DFT results

With r2SCAN, we obtain for a (21-30)-oriented surface of wurtzite gallium phosphide a surface energy of 0.8 J/m². Experiment gives GaP (F-43m) a surface energy of 0.94 J/m² ((110) face, fracture energy, fracture experiments). Calculations on Cu2InAlS4 (I-4) with strained cells' levels (r2SCAN, without spin-orbit coupling) yield an electrons' deformation potential of 5.3 eV. With r2SCAN, we obtain for a (0001)-oriented surface of BaSrV4N8 (P-31m, No. 162) a surface energy of 0.9 J/m². Calculations on triclinic magnesium pyrovanadate with r2SCAN, quasi-harmonic to first order yield a mean linear thermal expansion at 300 K by r2SCAN of 12.4 10⁻⁶/K, a mean Grüneisen parameter at 300 K by r2SCAN of 1.23, a thermal pressure coefficient at 300 K by r2SCAN of 3.03 MPa/K, a thermal expansion along a at 300 K by r2SCAN of -0.3 10⁻⁶/K, a thermal expansion along b at 300 K by r2SCAN of 11.4 10⁻⁶/K and a thermal expansion along c at 300 K by r2SCAN of 25.5 10⁻⁶/K. With r2SCAN, we obtain for Li2LaTa2O7 (I4/mmm) a volume of 12 Å³ per atom. In the lab, it shows a volume of 12.25 Å³/atom (diffraction). Calculations on ScTe2 (Immm, No. 71) with r2SCAN+U+rVV10 yield a net moment of 0.0 μB per atom. With r2SCAN+rVV10, we obtain for Cs2NaVO4 (P21/m, No. 11) a net moment of 0.0 μB per atom. Calculations on the (21-30) surface of Sc3Al (P63/mmc) with r2SCAN yield a work function of 3.3 eV. With r2SCAN+rVV10, we obtain for Al2TeS2 (I41md, No. 109) a density of 3.24 g/cm³, an energy above competing phases of -8 meV/atom and a cohesive energy of 4.25 eV/atom. With r2SCAN, we obtain for ErCu2Ga2 (P4/nmm, No. 129) a resistivity at 300 K of a square wire 8 nm wide in r2SCAN, with any correction for spin-orbit coupling of 25.1 μΩ cm, a Drude lifetime of the electrons at 300 K in r2SCAN, with any correction for spin-orbit coupling of 8.2 fs, a phonon-limited resistivity at 77 K by Ziman's formula in r2SCAN, with any correction for spin-orbit coupling of 2.96 μΩ cm, a plasma energy in r2SCAN, with any correction for spin-orbit coupling of 6.27 eV, a rise of the phonon-limited resistivity with temperature at 300 K of 0.349 % per K and a ratio of the highest to the lowest resistivity by direction in r2SCAN, with any correction for spin-orbit coupling of 1.09. With r2SCAN, we obtain for Li4NCl (R-3m) a scattering efficiency of the strongest Raman line above 50 cm⁻¹ of 192.7 10⁻⁹ per cm and steradian, a scattering efficiency of all the Raman lines above 50 cm⁻¹, longitudinal ones aside of 531.9 10⁻⁹ per cm and steradian, a share of the strongest Raman line in the spectrum's area of 36 % and a highest vibration at Γ, without the longitudinal shift of 626 cm⁻¹. Calculations on AgInGeS4 (I-4, No. 82) with r2SCAN+rVV10 yield a bulk modulus of 36 GPa. With HSE06, we obtain for weberite-type La3TaO7 (Cmcm, No. 63) (remark: without LO-TO splitting) a top optical phonon of 861 cm⁻¹. Calculations on the (001) surface of Nb2Cr2C3 (C2/m) (no spin) with PBEsol yield a work function of 4.4 eV. With HSE06, on the structure from r2SCAN+rVV10, of the electrons alone, at long wavelengths, we obtain for silicon monoselenide (Cmc21, No. 36) a birefringence in HSE06 of 0.450 and a refractive index in HSE06 of 2.630. Calculations on CdTi2O5 (Cmcm) with r2SCAN+rVV10 yield a density of 4.85 g/cm³, an energy above competing phases of 62 meV/atom and a cohesive energy of 6.01 eV/atom.